Calculated properties

Bi<sub>3</sub>ScS<sub>6</sub> in R-3 by HSE06 -> computed direct gap E<sub>g</sub>^dir 2.36 eV
fergusonite GdNbO<sub>4</sub> by HSE06 -> computed direct gap E<sub>g</sub>^dir 5.37 eV [measured: band gap = 4.93 eV (monoclinic fergusonite, powder, UV-vis diffuse reflectance)]
BaSi<sub>2</sub>O<sub>5</sub> in Cmce by HSE06 -> computed direct gap E<sub>g</sub>^dir 5.90 eV, computed E<sub>gap</sub> with SO coupling 5.90 eV
Bi<sub>2</sub>Te<sub>3</sub> in R-3m by HSE06+D3 -> computed direct gap E<sub>g</sub>^dir 0.63 eV, computed E<sub>gap</sub> with SO coupling 0.17 eV, mass density 8.21 g cm⁻³, energy relative to the most stable decomposition products -64 meV per atom [measured: smallest direct gap = 0.18 eV, band gap = 0.13 eV (298 K), density = 7.73 g/cm³ (298 K)]
CsScMo<sub>2</sub>O<sub>8</sub> in P-3m1 by HSE06 -> computed direct gap E<sub>g</sub>^dir 5.21 eV
ZnInAlS<sub>4</sub> in I-4 by HSE06 -> computed direct gap E<sub>g</sub>^dir 3.29 eV, computed E<sub>gap</sub> with SO coupling 3.27 eV
GaN by HSE06 -> computed direct gap E<sub>g</sub>^dir 3.16 eV, computed E<sub>gap</sub> with SO coupling 3.16 eV [measured: band gap = 3.42 eV (direct), band gap = 3.4 eV (wurtzite, optical)]
In<sub>3</sub>GaO<sub>6</sub> in Ia-3 by HSE06 -> computed direct gap E<sub>g</sub>^dir 2.87 eV, computed E<sub>gap</sub> with SO coupling 2.79 eV, mass density 6.94 g cm⁻³, energy relative to the most stable decomposition products 45 meV per atom